Calculated properties

S3SnZr in Pnma, orthorhombic
functional: rVV10
lattice parameter along the a axis: 9.359 Å
b lattice parameter: 3.783 Å
unit-cell edge length c: 13.842 Å
lab value: a = 9.188, b = 3.717, c = 13.839 Å (diffraction, on the paper's own axes)

t-Na3S4Sb
functional: DFT-PBE
remark: the highest of several in any direction
longitudinal optical phonon frequency at the Γ point: 381 cm^-1

IKO4 in I41/a, tetragonal
functional: r²SCANh
remark: of the electrons alone, at long wavelengths
RI: 1.60
optical anisotropy Δn: 0.0267
lab value: refractive index 1.6205 (tetragonal, at 589 nm)

rock salt BaO
functional: MS2
remark: without LO-TO splitting
highest optical phonon frequency at Γ: 62 cm^-1
lab value: highest zone-centre phonon 146 cm⁻¹ (infrared TO mode)